Simulation summary

Task: estimate the PBEsol result for Y₂AuMg [#225] (at the lattice parameters of Y₂AuZn).
Answer: mean NN distance 3.064 angstrom and average distance from the Mg site to its 8 nearest neighbors 3.064 angstrom

Q: What does PBEsol give for Zr₂Ag₂Tl₃Sn [#69]?
A: The θD from elastic constants is 232.5 K.

Task: estimate the HSE06 result for YScAl₂N₄ [#119] (remark: doubtful).
Answer: average electron effective mass 0.36 mₑ

Task: estimate the AK13 result for C8H7IO2Ru [P-1] (remark: doubtful).
Answer: average electron effective mass 4.26 mₑ

Q: What does SOGGA give for Hg₅ZnS₂Te₄ [#156] (uniaxial [11̄00] strain of +1%)?
A: The V/N is 30 Å³/atom.

Task: estimate the MACE-MPA-0 (machine-learned potential) result for ScIrRu2 [P4/mmm].
Answer: bulk elastic modulus 207 GPa

Task: estimate the r2SCAN result for B2Al2P3Sb [Cm].
Answer: longitudinal wave velocity of the polycrystalline aggregate 7.640 km s⁻¹, shear sound speed (polycrystalline) 4.593 km s⁻¹ and θD from elastic constants 581.5 K

Task: estimate the rev-vdW-DF2 result for C₂H₈ClNOGe [#2] (external pressure of 1.5 GPa).
Answer: average electron effective mass 1.14 mₑ

Experiment gives Pt (Fm-3m) a volume of 15.09 Å³/atom (diffraction).
Task: estimate the EAM (force field) result for Pt [#166].
Answer: V/N 15 Å³/atom

Q: What does HSE06 give for AuBiTe [#15] (+0.8% biaxial strain parallel to (001))?
A: The V/N is 30 Å³/atom.

Task: estimate the HSE06 result for TiPd₅Si [#123] (remark: without LO-TO splitting).
Answer: ω_max(Γ) 363 cm^-1

Q: What does PBEsol give for Pb₄SiGe₃ [#25]?
A: The V/N is 29 Å³/atom.

Task: estimate the r2SCAN result for AlTe [Fm-3m].
Answer: DOS within ~0.2 eV of EF 0.433 states/eV per atom and ⟨vF⟩ 9.942 10⁵ m/s

Q: What does HSE06 give for BaCeCo₂O₆ [#123] (external pressure of 4 GPa) (remark: doubtful)?
A: The highest spin moment of any atom is 0.002 μ_B.

Task: estimate the PBEsol result for Ta₃WAl₁₂ [#71].
Answer: DOS within ~0.4 eV of EF 0.284 states/eV per atom

Q: What does HSE12 give for Zn₃Cd₅Se₄Te₄ [#8]?
A: The computed bandgap energy is 1.3 eV.